{"compound": "hexagonal Ti2TaC3", "space_group": "No. 187", "method": "SevenNet-l3i5 (machine-learned potential)", "formation energy [eV/atom]": -0.30}
{"compound": "trigonal Hg6S3Se2Te", "space_group": "No. 156", "method": "MACE-MPA-0 (machine-learned potential)", "shear modulus (Hill average) [GPa]": 13.03, "Young's modulus (Hill average) [GPa]": 35.37, "elastic constant C11 [GPa]": 58.72, "elastic constant C12 [GPa]": 34.48, "elastic constant C13 [GPa]": 28.67, "elastic constant C33 [GPa]": 69.15}
{"compound": "rhombohedral SnCdPb2Se4", "space_group": "No. 160", "method": "AM05", "remark": "without LO-TO splitting", "highest zone-center phonon [cm-1]": 158}
{"compound": "cubic dicobalt silicide", "space_group": "No. 225", "system": "-1% biaxial strain in the (001) plane", "method": "WC", "magnetic moment [μB/atom]": 0.10}
{"compound": "tetragonal CdNaKTe2", "space_group": "No. 119", "method": "r2SCAN", "formation energy [eV/atom]": -0.94}
{"compound": "cubic ordered AlSb0.25As0.75", "space_group": "No. 221", "method": "PET-OMat-S (machine-learned potential)", "shear modulus (Hill average) [GPa]": 28.18, "Young's modulus (Hill average) [GPa]": 74.90, "highest zone-centre vibration of the computed cell [cm⁻¹]": 288.2, "Poisson's ratio (Hill average)": 0.329, "longitudinal speed of sound in a polycrystal [km/s]": 4.862, "transverse speed of sound in a polycrystal [km/s]": 2.453}
{"compound": "tetragonal ordered AlP0.4As0.6", "space_group": "No. 119", "system": "at 1.5 GPa", "method": "DD-r2SCANH", "calculated smallest direct gap [eV]": 2.483}
{"compound": "orthorhombic Ca2PF", "space_group": "No. 59", "system": "+3% biaxial strain in the (001) plane, other dimensions held", "method": "PBEsol", "energy relative to the unstrained cell [meV/atom]": 15.64, "mean in-plane stress, positive in tension [GPa]": 3.766}
{"compound": "cubic Hg3GaAu4Mg4", "space_group": "No. 215", "method": "r2SCAN", "density [g/cm³]": 9.865, "mean distance to the nearest neighbour [Å]": 2.718, "lattice constant a [Å]": 6.399, "mean distance from the Hg site to its 4 nearest neighbours [Å]": 2.830}
{"compound": "CaC2-type strontium carbide", "system": "-4.5% biaxial strain in the (001) plane, other dimensions held", "method": "PBEsol+D3(BJ)", "energy relative to the unstrained cell [meV/atom]": 35.74, "mean in-plane stress, positive in tension [GPa]": -7.880}
{"compound": "tetragonal ZnCo4", "space_group": "No. 87", "system": "at 16 GPa", "method": "r2SCAN", "lattice constant a [Å]": 5.478, "lattice constant c [Å]": 3.487, "density [g/cm³]": 9.556, "mean distance to the nearest neighbour [Å]": 2.415, "shortest distance from Zn to its first shell of neighbours [Å]": 2.460, "longest distance from Zn to its first shell of neighbours [Å]": 2.470}
{"compound": "tetragonal TlAlK2Te4", "space_group": "No. 121", "method": "PET-OMAD-S+D3(BJ) (machine-learned potential)", "bulk modulus [GPa]": 25}
{"compound": "monoclinic scandium niobate", "space_group": "No. 12", "system": "on the lattice of AlNbO4", "method": "r2SCAN", "calculated smallest direct gap [eV]": 4.413, "experiment": "ScNbO4 (P2/c): optical gap 4.8 eV (from a fit with excitons, not a Tauc plot, at room temperature, by diffuse reflectance, on a powder)"}
{"compound": "tetragonal NiLaCa2Sr", "space_group": "No. 123", "system": "-2.25% biaxial strain in the (100) plane", "method": "vdW-DF-cx", "volume [Å³/atom]": 33.8}
{"compound": "orthorhombic Ga2Ru", "space_group": "No. 70", "system": "+1.5% biaxial strain in the (001) plane", "method": "MACE-MPA-0 (machine-learned potential)", "volume [Å³/atom]": 14.7}
{"compound": "orthorhombic CdPd2Ca2", "space_group": "No. 71", "method": "HSE06", "formation energy [eV/atom]": -0.74}
{"compound": "orthorhombic Bi2Sn2Mg", "space_group": "No. 36", "system": "on the lattice of MgSn2Sb2", "method": "PBEsol", "mean distance to the nearest neighbour [Å]": 3.074, "mean distance from the Bi site to its first shell of neighbours [Å]": 3.173}
{"compound": "Mg4SSe2Te", "space_group": "R3m", "method": "r2SCAN", "formation energy [eV/atom]": -1.38}
{"compound": "tetragonal W5TiTa4", "space_group": "No. 123", "method": "PBEsol", "lowest optical phonon at the zone centre (negative if imaginary) [cm⁻¹]": 39.53}
{"compound": "rhombohedral InCsCl2", "space_group": "No. 166", "method": "r2SCAN", "volume [Å³/atom]": 37.5}
{"compound": "SrPdAg4", "space_group": "P-6m2", "system": "-1% biaxial strain in the (10-10) plane", "method": "PET-OMAD-S (machine-learned potential)", "remark": "without LO-TO splitting", "highest zone-center phonon [cm-1]": 218}
{"compound": "tetragonal barium peroxide", "system": "+1.5% uniaxial strain along [110]", "method": "CHGNet 0.3.0 (machine-learned potential)", "volume [Å³/atom]": 17.5, "experiment": "unstrained BaO2 (I4/mmm): volume 16.33 Å³/atom (diffraction)"}
{"compound": "CaTiNbIr2", "space_group": "I-4m2", "method": "r2SCAN", "formation energy [eV/atom]": -0.68}
{"compound": "Ga5AlP4As2", "space_group": "P3m1", "system": "+2% uniaxial strain along [11-20], other dimensions held", "method": "PBEsol", "calculated smallest direct gap [eV]": 0.704}
{"compound": "rhombohedral ZnK4Sb2", "space_group": "No. 166", "method": "r2SCAN+SOC", "hole mass (harmonic mean over directions) [m_e]": 1.821}
{"compound": "monoclinic Ga2Ca3P4", "space_group": "No. 15", "method": "HSE06", "volume [Å³/atom]": 22.4}
{"compound": "Cs2LaBiS4", "space_group": "P2/m", "system": "on the lattice of Cs2LaBiSe4", "method": "TPSSh", "calculated band gap [eV]": 2.44}
{"compound": "hcp cadmium", "method": "PBEsol", "resistivity at 300 K [μΩ cm]": 9.8, "experiment": "resistivity 6.83 μΩ cm (hcp, 293 K)"}
{"compound": "rhombohedral GaTi2N", "space_group": "No. 166", "system": "+1.5% shear strain between [1-100] and [0001]", "method": "PBEsol", "calculated band gap [eV]": 0.00}
{"compound": "orthorhombic calcium orthostannate", "space_group": "No. 55", "system": "+3% biaxial strain in the (001) plane", "method": "rigid-ion Morse (force field)", "remark": "without LO-TO splitting", "highest zone-center phonon [cm-1]": 689}
{"compound": "orthorhombic CaHN", "space_group": "No. 62", "method": "TASK", "calculated smallest direct gap [eV]": 3.519}
{"compound": "hexagonal TaHf5", "space_group": "No. 189", "method": "HSE06", "remark": "without LO-TO splitting", "highest zone-center phonon [cm-1]": 165}